First-principles data

Crystal; Symmetry; System; Method; Volume [Å³/atom]; experiment
2H-MoTe2; P63/mmc; +3% biaxial strain in the (0001) plane; DFT-LDA; 26; unstrained MoTe2 (P63/mmc): volume 24.96 Å³/atom (diffraction)